Computed values

formula  space group  theory  average volume per atom [A^3/atom]  measured
Ca2Ni3Ga  P63/mmc  r2SCAN  16.1  -
Sc2TiInN  P4/mmm  r2SCAN  16.7  -
RuPd3Pt12  P4/mmm  r2SCAN  15.1  -
EuAl2Ge2  P-3m1  r2SCAN  22.1  volume 22.51 Å³/atom (293 K, diffraction)
Sc2Cr4Cu3C3  C2/c  r2SCAN  12.0  -
SrLaPd2P2  P-3m1  r2SCAN  21.6  -
V2CoGa  Immm  r2SCAN  12.8  -
CoRhPt2  Cmmm  r2SCAN  14.0  -
LiTl2CmCl6  P-1  r²SCAN+rVV10  26.8  -
Ba3SiAs4  Pnma  r²SCAN+rVV10  29.6  -
LiLaCl4  I41/a  r²SCAN+rVV10  24.4  -
SrMgAl2Sn  Imm2  r2SCAN  25.1  -
SnTeSe3  P63mc  r²SCAN+rVV10  27.5  -
TlBiPa2O8  I-4  r2SCAN  13.6  -
C6H21Cl3N2  P21  r²SCAN+rVV10  9.3  volume 9.87 Å³/atom (diffraction)
FrAuNpTe3  Cmcm  r²SCAN+rVV10  35.9  -
Sr2CdZrS5  Cmc21  r2SCAN  24.1  -
Ba2PdP2  C2/m  r²SCAN+rVV10  26.5  -
Ta2Nb4C3As3  C2/c  r2SCAN  14.3  -
BaRhGe3  I4mm  r2SCAN  21.2  -
Ce3NpO8  R-3m  r2SCAN  13.4  -
Eu3Ni4Ga4  I-43m  r2SCAN  18.5  volume 19.21 Å³/atom (diffraction)
CsCuZnTe2  Cmme  r²SCAN+rVV10  32.3  -
NaBiCr2O8  I-4m2  r2SCAN  13.8  -